Computed values

When WMoTe4 (P21/m) is calculated with rVV10, the a is 6.388 Å, the b-axis length is 3.557 Å and the c is 14.24 Å. When P replacing Te (next to 2 Cd and 2 Hg) in Cd2HgSeTe2 (Imm2) (1-in-10 replacement) is calculated with DFT-PBE, the a is 4.567 Å, the b-axis length is 4.571 Å, the c is 19.20 Å, the avg. dopant–NN distance (4 neighbors) is 2.511 Å and the ΔV_atom/V_atom is -2.627 %. When AuInSe2 (R3m) is calculated with DFT-PBEsol, the a is 4.301 Å and the c is 20.48 Å. When WTiO4 (P-421m) is calculated with DFT-PBE, the a is 4.798 Å, the c is 5.787 Å, the D_calc is 7.373 g/cc, the average nearest-neighbor distance is 1.975 Å and the mean bond length at the Ti site for 6-fold coordination is 2.036 Å. When PbSnSe2Te (R3m) is calculated with rVV10, the a is 4.236 Å, the c is 29.11 Å, the D_calc is 6.732 g/cc, the average nearest-neighbor distance is 2.949 Å and the average interlayer distance d is 9.705 Å. When Bi replacing Se (next to 3 W) in WMoSe2S2 (P3m1) (1-in-8 replacement) is calculated with PBE+D3(BJ), the a is 3.219 Å, the c is 12.64 Å, the avg. dopant–NN distance (3 neighbors) is 2.874 Å and the ΔV_atom/V_atom is 1.980 %. We ran DFT-PBEsol on O replacing N (site 3 of 6) in Ga5AlN6 (Cm) (1-in-18 replacement) and found that its a is 11.74 Å, its b-axis length is 3.183 Å, its c is 7.564 Å, its avg. dopant–NN distance (4 neighbors) is 2.007 Å and its ΔV_atom/V_atom is 1.188 %. When Zn4TeSe3 (P-43m) is calculated with DFT-PBE, the a is 5.853 Å. When Sb replacing Ge (site 1 of 2) in GeSi2N4 (Pm) (1-in-4 replacement) is calculated with DFT-r2SCAN, the a is 7.718 Å, the b-axis length is 2.978 Å, the c is 8.040 Å, the avg. dopant–NN distance (4 neighbors) is 2.005 Å and the ΔV_atom/V_atom is 2.980 %. When Sb replacing Ge in Ge2SiN4 (I-42d) (1-in-8 replacement) is calculated with DFT-PBEsol, the a is 6.840 Å, the c is 6.617 Å, the avg. dopant–NN distance (4 neighbors) is 2.081 Å and the ΔV_atom/V_atom is 3.337 %. When In on a lattice site in Ge (P-3m1) (1-in-36 replacement) is calculated with DFT-PBEsol, the a is 4.018 Å, the c is 6.624 Å, the avg. dopant–NN distance (4 neighbors) is 2.561 Å and the ΔV_atom/V_atom is 0.336 %. When Ge2SnSiO8 (Immm) is calculated with DFT-PBEsol, the a is 5.850 Å, the b-axis length is 6.257 Å and the c is 6.387 Å. We ran DFT-PBE on SnSi3CGe3 (R3m) and found that its a is 3.873 Å and its c is 38.06 Å. When HfZr2TiSe8 (P2/m) is calculated with r2SCAN+D3(BJ), the a is 6.136 Å, the b-axis length is 3.721 Å, the c is 12.88 Å, the D_calc is 5.876 g/cc, the average nearest-neighbor distance is 2.625 Å and the angle between the a and c axes of the conventional cell is 90.04 degrees. We ran DFT-PBE on InGaBAs3 (P3m1) and found that its a is 3.950 Å, its c is 9.870 Å, its D_calc is 5.232 g/cc, its average nearest-neighbor distance is 2.325 Å and its minimum nearest-neighbour distance is 2.061 Å. When N replacing C (next to 4 Si) in NbSi4C5 (Cm) (1-in-25 replacement) is calculated with DFT-PBEsol, the a is 5.402 Å, the b-axis length is 16.01 Å, the c is 3.088 Å, the avg. dopant–NN distance (4 neighbors) is 1.917 Å and the ΔV_atom/V_atom is -0.478 %. We ran DFT-PBE on Sb replacing Hg in Pt2HgSe3 (P-3m1) (with 25% antimony) and found that its a is 7.545 Å, its c is 5.475 Å, its avg. dopant–NN distance (6 neighbors) is 3.020 Å and its ΔV_atom/V_atom is 0.914 %. We ran PBE+D3(BJ) on As replacing S in MoTaS2Se2 (P-6m2) (1-in-8 replacement) and found that its a is 3.295 Å, its c is 12.28 Å, its avg. dopant–NN distance (3 neighbors) is 2.600 Å and its ΔV_atom/V_atom is 0.108 %. We ran DFT-PBEsol on high quartz (SiO2) and found that its a is 5.107 Å, its c is 5.588 Å, its D_calc is 2.372 g/cc, its average nearest-neighbor distance is 1.625 Å and its mean bond length at the Si site for 4-fold coordination is 1.625 Å. Experiment gives it a = 5.01, c = 5.47 Å (β-quartz) and a density of 2.53 g/cm³ (β-quartz). We ran DFT-PBE on η-AuSn4 (Ccce) and found that its a is 6.665 Å, its b-axis length is 11.98 Å, its c is 6.555 Å, its D_calc is 8.525 g/cc, its average nearest-neighbor distance is 2.905 Å and its mean bond length at the Au site for 8-fold coordination is 2.921 Å. Experiment gives it a = 6.516 Å (298 K, Bond X-ray diffractometry, on the paper's own axes). Experiment gives AuSn4 (η, PtSn4 type, Aea2) a density of 9.2 g/cm³. We ran DFT-PBEsol on RbBF4 (Cmcm) and found that its a is 7.757 Å, its b-axis length is 7.071 Å and its c is 7.945 Å. We ran DFT-PBEsol on Pt replacing Ni (next to 2 Co, 9 Fe and 3 Ni) in CoNi2Fe3 (P3m1) (with 25% platinum) and found that its a is 3.988 Å, its c is 4.940 Å, its avg. dopant–NN distance (14 neighbors) is 2.653 Å and its ΔV_atom/V_atom is 4.434 %. When Ga replacing Al in ScAlO3 (R3c) (1-in-8 replacement) is calculated with DFT (LDA), the a is 5.044 Å, the c is 13.09 Å, the avg. dopant–NN distance (6 neighbors) is 1.968 Å and the ΔV_atom/V_atom is 1.193 %. When ilmenite-type MgSnO3 (R-3) is calculated with DFT-PBE, the a is 5.329 Å, the c is 14.29 Å, the D_calc is 5.417 g/cc, the average nearest-neighbor distance is 2.063 Å and the minimum nearest-neighbour distance is 2.058 Å. In the lab, MgSnO3 (R-3) shows a = 5.234 Å (rhombohedral). When In replacing Mo (next to 2 S and 4 Se) in Mo2S3Se (Imm2) (1-in-8 replacement) is calculated with r2SCAN+D3(BJ), the a is 3.230 Å, the b-axis length is 24.96 Å, the c is 5.688 Å, the avg. dopant–NN distance (6 neighbors) is 2.614 Å and the ΔV_atom/V_atom is 3.175 %. We ran DFT-PBEsol on P substituting for Si in zinc-blende SiGe (F-43m) (1 in 16) and found that its a is 5.547 Å, its avg. dopant–NN distance (4 neighbors) is 2.411 Å and its ΔV_atom/V_atom is -0.532 %. We ran PBE+D3(BJ) on 1T-PtSe2 (P-3m1) and found that its a is 3.772 Å, its c is 4.820 Å, its D_calc is 9.871 g/cc, its average nearest-neighbor distance is 2.526 Å and its average interlayer distance d is 4.820 Å. Experimentally, it has a = 3.727 Å (1T bulk) and a density of 9.53 g/cm³. We ran DFT (LDA) on MgAg2 (Immm) and found that its a is 3.041 Å, its b-axis length is 3.756 Å, its c is 8.716 Å, its D_calc is 8.008 g/cc, its average nearest-neighbor distance is 2.817 Å and its minimum nearest-neighbour distance is 2.817 Å. We ran DFT-PBEsol on β-LiGaO2 and found that its a is 5.399 Å, its b-axis length is 6.361 Å, its c is 5.011 Å, its D_calc is 4.194 g/cc, its average nearest-neighbor distance is 1.879 Å and its minimum nearest-neighbour distance is 1.852 Å. In the lab, it shows a = 5.395, b = 6.367, c = 5.005 Å (diffraction, on the paper's own axes) and a density of 4.19 g/cm³ (orthorhombic, class 2mm). When NbSiC2 (R3m) is calculated with DFT-r2SCAN, the a is 3.201 Å, the c is 16.62 Å, the D_calc is 4.897 g/cc, the average nearest-neighbor distance is 1.960 Å and the minimum nearest-neighbour distance is 1.923 Å. We ran DFT-PBEsol on GaScO3 (R32) and found that its a is 5.154 Å and its c is 13.93 Å. When Zn substituting for Ga in A15 V3Ga (Pm-3n) (1 in 8) is calculated with DFT-PBE, the a is 4.784 Å, the avg. dopant–NN distance (12 neighbors) is 2.687 Å and the ΔV_atom/V_atom is -0.144 %.